First-principles data

## monoclinic BaLu2O4 [P21/m, no. 11]
r2SCAN results
calculated Eg: 3.6 eV

## hexagonal B2Ba12Cr10O31 [P-6m2, no. 187]
r2SCAN+U results
calculated Eg: 0.0 eV

## orthorhombic CuHfNaSe3 [Cmcm, no. 63]
HSE06 results
calculated Eg: 1.0 eV
experimental value: CuHfNaSe3 (P21/m): band gap = 1.3 eV (powder, diffuse reflectance)

## tetragonal CaPr2S4 [I-42d, no. 122]
HSE06 results
remark: 4f levels left out
calculated Eg: 2.9 eV

## HfOsSi [P-62m]
LDA results
calculated Eg: 0.0 eV

## trigonal As7K4Li3O42Te7 [P3, no. 143]
r2SCAN results
calculated Eg: 3.8 eV

## 2H-NaS2Ta
r2SCAN results
calculated Eg: 0.8 eV

## triclinic Au3CuS2 [P-1, no. 2]
DD-r2SCANH with spin-orbit coupling results
calculated Eg: 2.2 eV